Calculated properties

As measured, unstrained Ac2O3 (P-3m1) has a volume of 18.16 Å³/atom (diffraction). With PBEsol, we obtain for trigonal Ac2O3 (actinium(III) oxide) [P-3m1] (-1% biaxial strain in the (0001) plane) a volume per atom of 18 Å³ per atom. With evGW0@r²SCAN, we obtain for YSc4AlN6 [P3m1] a calculated minimum vertical band gap of 2.157 eV. With rVV10, we obtain for C11H12FAtN4O3 [P1] (remark: doubtful: the cell isn't fully relaxed) a volume per atom of 10 Å³ per atom. Calculations on hexagonal Ag2PbVO4 [P-6m2] with r2SCAN yield a density of electronic states g(E) within roughly 0.2 eV on either side of the Fermi level of 0.172 states/eV per atom, a spin polarisation of the electronic states near the Fermi level of 100 % and a maximum local spin moment of 1.232 μ_B. With PBEsol, we obtain for cubic Cu3Al [Pm-3m] (on the lattice of Ni3Al) an average nearest-neighbor distance ⟨dNN⟩ of 2.489 Å and an average of the 12 shortest interatomic distances from the Cu site of 2.489 Å. With HSE06, we obtain for tetragonal La2Rh4CuBi3 [P-4m2] a calculated bandgap energy of 0.0 eV. With PBEsol+D3, we obtain for orthorhombic Ca2ZnAsSb [Cmc21] a calculated bandgap energy of 0.5 eV. Calculations on orthorhombic Ga2Te5 (digallium pentatelluride) [Cmc21] (+0.8% uniaxial strain along [100]) with HSE06+D3 yield a volume per atom of 33 Å³ per atom. Calculations on orthorhombic AgTlMnTe2 [F222] with PBEsol yield a unit-cell parameter a of 6.003 Å, a b-axis lattice constant of 6.006 Å, a unit-cell parameter c of 14.79 Å, a mass per unit volume of 7.754 g cm⁻³ and an average nearest-neighbor distance ⟨dNN⟩ of 2.919 Å. With HSE06, we obtain for orthorhombic Ti3SiO [Cmcm] a formation energy per atom of -1.6 eV atom⁻¹. With PBEsol, we obtain for hexagonal La3InN2 [P63/mmc] (on the lattice of Y3InN2) a calculated bandgap energy of 0.0 eV. Calculations on tetragonal Si13C [I-4m2] (on the lattice of Ge13C) with LDA (remark: doubtful: the gap is so narrow that the bands may be crossed or inverted) yield a calculated minimum vertical band gap of 0.079 eV. With HSE06, we obtain for Mg4ZnSSe4 [P1] an electron band mass of 0.20 m₀. With PBEsol, we obtain for triclinic AlAsO4 (aluminium arsenate) [P1] an energy difference ΔE with respect to the C2221 ordered configuration of 153.3 meV per atom. With r²SCAN+rVV10, we obtain for ThZrTiO6 [Cm] (-1.6% uniaxial strain along [100]) a volume per atom of 14 Å³ per atom. With evGW0@r²SCAN, we obtain for InGaAlSb3 [Cm] (-3% uniaxial strain along [001]) (remark: doubtful: the k-mesh, or the interpolation on it, may be too coarse) a calculated bandgap energy of 1.1 eV.